Experiment gives CuInSeS (alloy, I-42d) a band gap of 1.2 eV. Within r²SCAN with spin–orbit coupling, CuInSeS (Cc) is found to have a r²SCAN energy gap with spin-orbit interaction of 0.24 eV.

Within r²SCAN with spin–orbit coupling, LiPaBr6 (C2/m) is found to have a r²SCAN energy gap with spin-orbit interaction of 1.97 eV.